1. TiSi2O6 (C2): GGA-PBEsol ΔH_f -2.9 eV per atom
2. Mg2CdTeSe2 (Cc): r²SCAN average volume per atom 29 Å^3/atom
3. K2AgAuH6 (I4/mmm, No. 139): GGA-PBEsol ΔH_f -0.2 eV per atom
4. TaZrC2 (Pmmn, No. 59): r²SCAN density of states within about 0.2 eV of the Fermi energy 0.262 states/eV per atom
5. Sr2Bi2Se7 (Imma, No. 74): HISS density of states within about 0.4 eV of the Fermi energy 0.209 states/eV per atom
6. KLi2PO3S (Cm): HSE calculated direct band gap 6.549 eV
7. Cs2NaInI4 (P2/m, No. 10): r²SCANh calculated band-gap energy 3.5 eV
8. Heusler TiPd2In: HISS bulk modulus K 163 GPa
9. Zr2Co3Al (R-3m, No. 166): PET-OMat-S (machine-learned potential) ΔH_f -0.5 eV per atom
10. PdPtGe2 (Pmn21, No. 31): rev-vdW-DF2 (remark: doubtful: it includes the strain energy of another functional's geometry) alloy formation enthalpy from the Pnma parent compounds PtGe and PdGe -11.88 meV per atom
11. Mg2STe (P3m1, No. 156), [0001] axis strained by -3%, remaining dimensions unchanged: r²SCAN lowest optical-branch frequency at the BZ center (negative for an imaginary mode) 30.57 cm^-1
12. CsK3AuCl3 (Pm-3m, No. 221): BEEF-vdW average volume per atom 39 Å^3/atom
13. KLiSe (Pnma, No. 62): PET-OMAD-S (machine-learned potential) bulk modulus K 25 GPa
14. SrNiZn2 (R3m): LAK density of states within about 0.2 eV of the Fermi energy 0.516 states/eV per atom, mean Fermi speed 5.766 10⁵ m/s
15. SrPt3Al2 (P6/mmm, No. 191): rev-vdW-DF2 density of states within about 0.2 eV of the Fermi energy 0.272 states/eV per atom
16. AlPO3Se (P1, No. 1): GGA-PBEsol hole conductivity effective mass (directional harmonic mean) 2.430 mₑ, shear modulus (VRH average) 20.56 GPa, modulus of elasticity (Hill average) 48.07 GPa, Poisson's ratio (Hill) 0.169, polycrystalline longitudinal elastic wave velocity v_l 4.260 km s⁻¹
17. A15 Nb3Bi: r²SCAN highest Γ-point phonon frequency of the simulation cell 210.8 cm^-1, Poisson's ratio (Hill) 0.314, polycrystalline longitudinal elastic wave velocity v_l 5.001 km s⁻¹, aggregate shear-wave velocity V_S 2.602 km s⁻¹, θ_D from elastic constants 323.9 K
18. Sr3CaAu (Pm-3m, No. 221): MACE-MPA-0 (machine-learned potential) ΔH_f -0.3 eV per atom
19. ScTa3Zr2 (P-62m, No. 189): r²SCAN (remark: without LO-TO splitting) highest phonon wavenumber at q = 0 (without LO–TO splitting) 244 cm^-1
20. MgGaAlSeS2Te (P1, No. 1), under biaxial strain of -0.8% in the (001) plane: DFT-LDA average volume per atom 24 Å^3/atom
21. As2Se3 (C2/m), -1% uniaxial strain along [010]: rVV10 average volume per atom 25 Å^3/atom; vs experiment: unstrained As2Se3 (C2/m): volume = 23.13 Å³/atom (diffraction)
22. Hg2TiSe2S2 (Fmm2): r²SCAN hole conductivity effective mass (directional harmonic mean) 0.624 mₑ
23. ScCuSe2 (P-421m, No. 113), in the ScCuS2 lattice: HSE calculated direct band gap 1.543 eV
24. GaAsSe4 (P-42c): rVV10 c13 10.57 GPa, c33 25.28 GPa, c44 8.06 GPa, Poisson's ratio (Hill) 0.349